PET-OMAD-S (machine-learned potential) run on Sr₂ZnS₃ (Pnma, no. 62) finished: mean atomic volume = 22.8 Å^3/atom
DFT (PBEsol) run on Mg2Hg2SeTe3 (Fmm2) finished: mean atomic volume = 32.2 Å^3/atom
DFT (PBE) run on MgZnO2 (R3m), -3% biaxial strain in the (0001) plane finished: mean atomic volume = 11.8 Å^3/atom
PET-OMAD-S (machine-learned potential) run on Sn₃HfF₁₀ (Pmmm, no. 47), pressure: 6 GPa finished: mean atomic volume = 12.5 Å^3/atom
PET-OMAD-S (machine-learned potential) run on Li₂CdSiTe₄ (I-4, no. 82) finished: mean atomic volume = 30.2 Å^3/atom
WC run on YHg (R-3m) finished: mean atomic volume = 26.9 Å^3/atom; vs observed: YHg (Pm-3m): volume 24.96 Å³/atom (diffraction)
PBE+U run on Mg₁₇Gd₆Sn₆C (Fm-3m, no. 225) finished: mean atomic volume = 23.8 Å^3/atom
r2SCAN meta-GGA run on ScAlN2 (C2/m) finished: mean atomic volume = 9.9 Å^3/atom
PET-OMat-S (machine-learned potential) run on Sn₃Ge₂SiN₈ (Pm, no. 6), (001) biaxial strain, ε = +1% finished: mean atomic volume = 14.6 Å^3/atom
ADP (force field) run on hcp Ni finished: mean atomic volume = 10.9 Å^3/atom; vs observed: Ni (Fm-3m): volume 10.94 Å³/atom (293 K, diffraction)
PET-OMat-S (machine-learned potential) run on CoNiSi2 (Pmn21), +2% biaxial strain in the (100) plane finished: mean atomic volume = 12.0 Å^3/atom
DFT (PBEsol) run on Rb₄ZrSe₄ (P-43m, no. 215), (110) biaxial strain, ε = +1% finished: mean atomic volume = 37.3 Å^3/atom
AM05 run on Zn3Sn (I4/mmm) finished: mean atomic volume = 16.8 Å^3/atom
DFT (PBEsol) run on GePb3C4 (R3m) finished: mean atomic volume = 16.4 Å^3/atom
DFT (PBEsol) run on Ga₅AlP₄As₂ (P3m1, no. 156), -0.8% uniaxial strain parallel to [11-20] finished: mean atomic volume = 21.5 Å^3/atom
DFT (PBEsol) run on In₄PAs₃ (P-4m2, no. 115) finished: mean atomic volume = 27.5 Å^3/atom
EAM (force field) run on G-phase Zr₆Co₇Al₁₆, +0.5% uniaxial strain parallel to [001] finished: mean atomic volume = 16.3 Å^3/atom
MACE-MPA-0 (machine-learned potential) run on InNbO4 (P-4m2), at 2 GPa finished: mean atomic volume = 11.5 Å^3/atom; vs observed: InNbO4 (P2/c) at ambient pressure: volume 11.96 Å³/atom (diffraction)
RPBE run on TiWAl (P-6m2, no. 187), pressure: 2.5 GPa finished: mean atomic volume = 16.1 Å^3/atom
PET-OMat-S (machine-learned potential) run on CoNiCu (P3m1, no. 156) finished: mean atomic volume = 11.1 Å^3/atom
PET-OMat-S+D3(BJ) (machine-learned potential) run on In4Te2SeS (P3m1), +1% uniaxial strain along [11-20] finished: mean atomic volume = 31.6 Å^3/atom
SevenNet-l3i5 (machine-learned potential) run on BaAl₄Si₃ (P4/mmm, no. 123) finished: mean atomic volume = 21.6 Å^3/atom
MACE-MPA-0+D3(BJ) (machine-learned potential) run on CsLuS₂O₈ (C2/m, no. 12), (100) biaxial strain, ε = +1% finished: mean atomic volume = 18.4 Å^3/atom
DFT (PBEsol) run on LaVO3 (Pm-3m), at 2 GPa (remark: doubtful) finished: mean atomic volume = 11.3 Å^3/atom; vs observed: LaVO3 (Pm-3m) at ambient pressure: volume 11.96 Å³/atom (diffraction)